Simulation summary

crystal  symmetry  case  method  result  observed
AlInGa4As6  Cm  -  DFT (PBEsol)  lattice constant a 7.021 Å; b lattice parameter 12.16 Å; cell length c 7.021 Å; calculated density 5.117 g/cm3; average distance from each atom to its closest neighbor 2.461 Å; β angle of the conventional unit cell 109.6 °  -
TeO3  R-3c  -  DFT (PBE)  lattice constant a 5.050 Å; cell length c 13.23 Å; calculated density 5.988 g/cm3; average distance from each atom to its closest neighbor 1.952 Å  a = 4.901, c = 13.03 Å (powder X-ray diffraction), density = 5.07 g/cm³
TiAs  P63/mmc  initial symmetry P63/mmc  DFT (PBE)  lattice constant a 3.651 Å; cell length c 12.10 Å; calculated density 5.841 g/cm3; average distance from each atom to its closest neighbor 2.568 Å; minimum nearest-neighbour distance for Ti 2.541 Å  a = 3.64, c = 12.05 Å (B_i)
MnSb2Se4  C2/m  spin polarization neglected  rVV10  lattice constant a 12.75 Å; b lattice parameter 3.875 Å; cell length c 15.85 Å; calculated density 5.834 g/cm3; average distance from each atom to its closest neighbor 2.570 Å  MnSb2Se4 (C2/m): a = 13.076, b = 3.965, c = 15.236 Å (single crystal, single-crystal X-ray diffraction, on the paper's own axes)
CrVIrC2  Pnnm  -  DFT (PBE)  lattice constant a 8.162 Å; b lattice parameter 8.963 Å; cell length c 2.752 Å  -
NiPS3  C2/m  -0.5% biaxial strain in the (001) plane  PBE+D3(BJ)  lattice constant a 5.720 Å; b lattice parameter 9.911 Å; cell length c 6.455 Å; calculated density 3.527 g/cm3; average distance from each atom to its closest neighbor 2.109 Å; d_min(Ni–first shell) 2.400 Å  NiPS3 (C2/m): a = 5.808, b = 10.095, c = 6.63 Å (powder X-ray diffraction, on the paper's own axes)
KLaSi4  Pmmm  (100) plane strained biaxially by +1%  DFT (PBE)  lattice constant a 3.954 Å; b lattice parameter 4.724 Å; cell length c 7.481 Å; calculated density 3.450 g/cm3; average distance from each atom to its closest neighbor 2.673 Å; d_min(La–first shell) 3.296 Å  -
Ge2BiSbTe5  Cm  -1.5% biaxial strain in the (001) plane  r2SCAN meta-GGA  lattice constant a 13.47 Å; b lattice parameter 6.037 Å; cell length c 9.585 Å; calculated density 6.410 g/cm3; average distance from each atom to its closest neighbor 2.807 Å; d_min(Ge–first shell) 2.728 Å  -
Zr2SiGeO8  Pmmm  (010) plane strained biaxially by -0.5%  DFT (PBEsol)  lattice constant a 3.007 Å; b lattice parameter 6.522 Å; cell length c 6.605 Å; calculated density 5.271 g/cm3; average distance from each atom to its closest neighbor 1.917 Å; d_min(Zr–first shell) 1.993 Å  -
FeCuZnAl  P4mm  under 8 GPa  DFT (PBE)  lattice constant a 2.671 Å; cell length c 6.862 Å; calculated density 7.181 g/cm3; average distance from each atom to its closest neighbor 2.541 Å; mean bond length between the Fe site and its 12 nearest neighbours 2.585 Å  -
TaNiSi2  I4/mmm  under 2.5 GPa  DFT (PBEsol)  lattice constant a 3.619 Å; cell length c 8.005 Å; calculated density 9.372 g/cm3; average distance from each atom to its closest neighbor 2.559 Å; d_min(Si–first shell) 2.559 Å; longest center-to-vertex distance in the Si coordination polyhedron 2.698 Å  -
Hf2ZrTiO8  C2/m  -  DFT (PBEsol)  lattice constant a 11.70 Å; b lattice parameter 3.530 Å; cell length c 6.062 Å; calculated density 8.397 g/cm3; average distance from each atom to its closest neighbor 2.121 Å; β angle of the conventional unit cell 99.62 °  -